Computed values

| formula | symmetry | case | method | remark | result | lab value |
|---|---|---|---|---|---|---|
| AuCuSn2 | No. 148 | (0001) plane strained biaxially by +2% | PBE | - | N(E) within ~0.4 eV of EF 0.335 states/eV per atom | - |
| Pd2GeSi | P21/m | - | PET-OMat-S (machine-learned potential) | - | lowest zone-centre optic mode frequency (negative when imaginary) 83.82 cm^-1 | - |
| Ta2WSi6 | No. 21 | - | r²SCAN+rVV10 | doubtful: it includes the strain energy of another functional's geometry | E_form -0.39 eV/atom | - |
| TaWRu3Co3 | No. 99 | (001) plane strained biaxially by -1.5% | r2SCAN | - | cell volume per atom 12.8 Å3/atom | - |
| HfSiC2 | No. 156 | -1% strain applied along the [0001] axis | r2SCAN | - | hole effective mass (harmonic mean over directions) 1.477 m_0; strain energy 0.764 meV/atom; uniaxial stress (tension positive) -1.756 GPa | - |
| ordered Sn0.5Si0.5O2 | No. 4 | - | r2SCAN | - | cell volume per atom 17.4 Å3/atom | - |
| gold dioxide (AuO2) | No. 69 | (001) plane strained biaxially by +1.5% | r²SCAN+rVV10 | - | lattice constant a 3.076 Å; b-axis length 6.617 Å; unit-cell edge length c 9.354 Å; crystal density 7.989 g/cc; average nearest-neighbor distance ⟨dNN⟩ 1.966 Å; min. O–1NN distance 1.966 Å | - |
| Ba2RuPbO6 | No. 123 | +3.6% strain applied along the [100] axis | PBEsol | - | cell volume per atom 14.9 Å3/atom | - |
| Si2CO6 | No. 5 | - | PBEsol | - | average electron effective mass 0.53 m_0 | - |
| InB5N6 | No. 8 | - | PET-MAD-S 1.6 (machine-learned potential) | - | cell volume per atom 7.9 Å3/atom | - |
| MnCrGe2 | No. 225 | - | r²SCAN+rVV10 | doubtful: it includes the strain energy of another functional's geometry | E_form 0.23 eV/atom | - |
| AlBN2 | No. 187 | - | SevenNet-l3i5 (machine-learned potential) | doubtful: it includes the strain energy of another functional's geometry | E_form -0.42 eV/atom | - |
| SnSi2Ge3 | No. 9 | - | LAK | doubtful | average electron effective mass 0.15 m_0 | - |
| CaHf2W2S6 | P4/mmm | on the lattice of BaHf2W2S6 | revPBE | - | N(E) within ~0.4 eV of EF 0.297 states/eV per atom | - |
| sodium bismuth sulfide (NaBiS2) | No. 141 | (001) plane strained biaxially by +1% | HSE06@PBE | - | computed bandgap energy 1.20 eV | NaBiS2 (alloy, Fm-3m): band gap = 1.4 eV (nanostructure, optical absorption) |
| Pb4SiC3 | P3m1 | at 2 GPa | LDA | - | cell volume per atom 18.5 Å3/atom | - |
| YScAl2O6 | No. 121 | - | PBEsol | without LO-TO splitting | highest optical phonon frequency at Γ 816 cm^-1 | - |
| cubic perovskite barium titanate | - | - | GW (G₀W₀@PBE) | - | computed smallest valence-to-conduction band gap at the same k-point 3.167 eV | band gap = 3.41 eV (thermal gap from high-temperature equilibrium conductivity (above 600 C), conductivity minimum vs PO2) |
| WNbSi4 | I41/amd | - | PBE | - | N(E) within ~0.4 eV of EF 0.270 states/eV per atom | - |
| ordered Ga0.6Al0.4As0.4Sb0.6 | No. 44 | shear strain of +1.8% between the [001] and [010] directions | PBEsol | - | average nearest-neighbor distance ⟨dNN⟩ 2.525 Å; min. As–1NN distance 2.456 Å; longest As–neighbour distance in the first coordination sphere 2.516 Å | - |
| MgB2Si2 | No. 58 | - | r2SCAN | - | N(E) within ~0.2 eV of EF 0.190 states/eV per atom | - |
| TiSn | No. 164 | - | PBE | - | total magnetic moment per atom 0.52 Bohr magnetons per atom | - |
| GaB2N2As | No. 8 | (001) plane strained biaxially by +2.4% | LDA | - | longest N–neighbour distance in the first coordination sphere 1.806 Å; strain along the (001) plane normal -1.467 % | - |
| ordered Ba0.5Sr0.5TiO3 | No. 123 | -1.5% strain applied along the [001] axis | PBEsol | - | average electron effective mass 0.55 m_0 | - |